Calculations on orthorhombic TiSO5 (Pnma, No. 62) with PBEsol0 yield a calculated bandgap of 4.41 eV.
Experimentally, TiCo3 (Pm-3m) has a volume of 11.80 Å³/atom (diffraction). With PBE, we obtain for L12 TiCo3 (Pm-3m, No. 221) a volume per atom of 11.7 Å³ per atom.
With MACE-MPA-0 (machine-learned potential), we obtain for orthorhombic ordered In0.5Ga0.5N (Pmn21, No. 31) (+1% strain applied along the [010] axis) a volume per atom of 13.8 Å³ per atom.
Calculations on BaPbSn2S4 (C2/m) (+1% biaxial strain in the (010) plane) with r2SCAN yield a calculated bandgap of 1.08 eV.
With r2SCAN, we obtain for monoclinic RbK5Mn2O7 (Pc, No. 7) a net magnetization of 0.40 μB per atom.
Calculations on trigonal InBSb2 (P3m1, No. 156) with PET-OMat-S (machine-learned potential) yield a c44 of 18.74 GPa.
With rev-vdW-DF2, we obtain for trigonal Ge2Ga2Te5 (P-3m1, No. 164) (under biaxial strain of +1.6% in the (0001) plane, other dimensions fixed) a mean NN distance of 2.864 Å, a shortest Ge–neighbor distance in the first coordination shell of 2.922 Å and a distance from Ge to its farthest first-shell neighbor of 2.999 Å.
Calculations on hexagonal ordered W0.75Mo0.25Se2 (P-6m2, No. 187) with rev-vdW-DF2 yield a volume per atom of 21.1 Å³ per atom.
With PBEsol, we obtain for orthorhombic ZnHgSeTe (Pmm2, No. 25) (under biaxial strain of +3% in the (001) plane) an elastic strain energy of 7.408 meV atom⁻¹ and an avg. in-plane stress (+ = tension) of 1.445 GPa.
With HSE06@PBE, we obtain for hexagonal K6ZnTe4 (P63mc, No. 186) (under biaxial strain of +2% in the (0001) plane) a calculated bandgap of 2.16 eV.
Calculations on cubic NbGe (Fm-3m, No. 225) with PET-MAD-S 1.6 (machine-learned potential) yield a modulus of rigidity (Hill average) of 38.45 GPa, a Young's modulus E in the Hill approximation of 104.5 GPa, a c11 of 324.3 GPa, a c12 of 23.28 GPa, a c44 of 7.55 GPa and a ν (Hill average) of 0.359.
Calculations on AlNbAs2Cl2 (P2/m) (at 8 GPa) with LDA (VWN) yield a calculated bandgap of 0.00 eV.
With PBE, we obtain for cubic TaCo3 (Pm-3m, No. 221) (at the lattice parameters of TaRu3) a wavenumber of the lowest-lying optical phonon at the Brillouin zone centre (negative if imaginary) of 95.71 cm^-1.
With PBEsol, we obtain for IrCo (R-3m) (remark: not the ground state) a volume per atom of 12.4 Å³ per atom.
Calculations on monoclinic CaLa2TiO6 (P21/c, No. 14) with MACE-MPA-0 (machine-learned potential) (remark: without LO-TO splitting) yield a highest optical phonon frequency at Γ of 638 cm^-1.
With PBEsol, we obtain for tetragonal VHfCN (P4/mmm, No. 123) a transverse wave speed c_T in a polycrystalline solid of 4.315 km s⁻¹ and a θ_D from elastic constants of 650.7 K.
Calculations on triclinic ordered Ge0.5Si0.5O2 (P1, No. 1) (ordered P1 structure with 25% unlike-atom pairs) with r²SCAN+D3(BJ) (remark: doubtful: it includes the strain energy of another functional's geometry) yield a total energy minus that of the C2 configuration in which 75% of pairs are unlike of -8.645 meV atom⁻¹.
Calculations on InGaAsP (Cm) with WC yield a volume per atom of 24.6 Å³ per atom.
Measurements on HfPtSi (Pnma) find a volume of 15.91 Å³/atom (diffraction). Calculations on HfPtSi (Pnma) with PBEsol yield a volume per atom of 15.8 Å³ per atom.
With PBE, we obtain for LiNbTeO6 (R3) a hole effective mass (harmonic mean over directions) of 3.463 m_e, a modulus of rigidity (Hill average) of 92.20 GPa, a Young's modulus E in the Hill approximation of 215.6 GPa, a c11 of 211.7 GPa, a c12 of 16.82 GPa and a c13 of 73.63 GPa.
Calculations on Cu4SSe (Amm2) with SevenNet-l3i5 (machine-learned potential) yield a volume per atom of 17.5 Å³ per atom.
Calculations on a 2D sheet of Hf2SSe2Te (at the lattice parameters of Pt2SSe2Te) with PBE+D3(BJ) yield a density of states N(E) averaged over approximately E_F ± 0.2 eV of 0.168 states/eV per atom.
Calculations on rhombohedral ZnPt2In3 (R3m, No. 160) (at the lattice parameters of MgPt2In3) with WC yield a density of states N(E) averaged over approximately E_F ± 0.2 eV of 0.424 states/eV per atom.
Experimentally, Ba2In2O5 (Ima2) has a volume of 16.97 Å³/atom (diffraction). With PBE, we obtain for brownmillerite Ba2In2O5 a volume per atom of 17.9 Å³ per atom.
As measured, Ta2O5 (phase not stated) has a band gap of 3.9 eV. With HSE06@PBE, we obtain for tetragonal Ta2O5 (I4/mmm, No. 139) a calculated bandgap of 3.47 eV.
With WC, we obtain for Cs5RbI6 (P2/m) a bulk modulus B_0 of 14 GPa.
Calculations on cubic BiMnO3 (Pm-3m, No. 221) with LDA (remark: doubtful) yield a density of states N(E) averaged over approximately E_F ± 0.2 eV of 0.232 states/eV per atom.
Calculations on tetragonal ordered AlP0.5As0.5 (P-4m2, No. 115) with PBE+D4 yield a calculated bandgap of 1.43 eV.
Calculations on tetragonal Rb3PbMn2F9 (P4/mmm, No. 123) with PBE+U yield a volume per atom of 18.6 Å³ per atom.
With r2SCAN, we obtain for orthorhombic Ga4AlAs4Sb (Imm2, No. 44) (-3.6% strain along the [001] axis, no transverse cell relaxation) a calculated bandgap of 0.73 eV.
Calculations on trigonal Tl2LiInCl6 (P-3m1, No. 164) (+1% strain applied along the [0001] axis) with PBE yield a volume per atom of 29.1 Å³ per atom.
Calculations on monoclinic LiCo2GaO4 (C2/m, No. 12) (under 8 GPa pressure) with PBE (remark: doubtful) yield a density of states N(E) averaged over approximately E_F ± 0.2 eV of 0.132 states/eV per atom.